- Mn₂NiSi₆ in No. 65: DFT-r2SCAN volume 12.7 A^3/atom
- Ac₃SbO₃F₃ in No. 160: r2SCAN+rVV10 volume 19.5 A^3/atom
- PdGeF₆ in No. 148: DFT-HSE06 volume 13.4 A^3/atom
- CuInBr₄ in No. 82: DFT-PBE volume 36.7 A^3/atom
- NiPtGe₂O₆ in No. 65: r2SCAN+U volume 10.3 A^3/atom
- RbCu₂As₄ in No. 64: r2SCAN+rVV10 volume 22.2 A^3/atom
- Ca4Mg7N8 in P3m1: DFT-r2SCAN volume 12.9 A^3/atom
- Hf₆CoGa₂ in No. 189: DFT-PBE volume 19.4 A^3/atom
- Na₂CrSe₂ in No. 71: r2SCAN+rVV10 volume 22.6 A^3/atom
- La2SbO2 in I4/mmm: DFT-PBE volume 23.3 A^3/atom
- TlOF (thallium oxyfluoride) in No. 44: DFT-r2SCAN volume 13.6 A^3/atom
- CsRbO in No. 160: DFT-r2SCAN volume 31.5 A^3/atom
- TaNb₄SiB₂ in No. 140: DFT-r2SCAN volume 14.2 A^3/atom
- AgNO2 in Imm2: r2SCAN+rVV10 volume 12.8 A^3/atom [experiment: volume 14.10 Å³/atom (diffraction)]
- RbMgBe₂F₇ in No. 166: DFT-r2SCAN volume 14.7 A^3/atom
- Cs₅Co₂O₇ in No. 2: r2SCAN+U volume 23.2 A^3/atom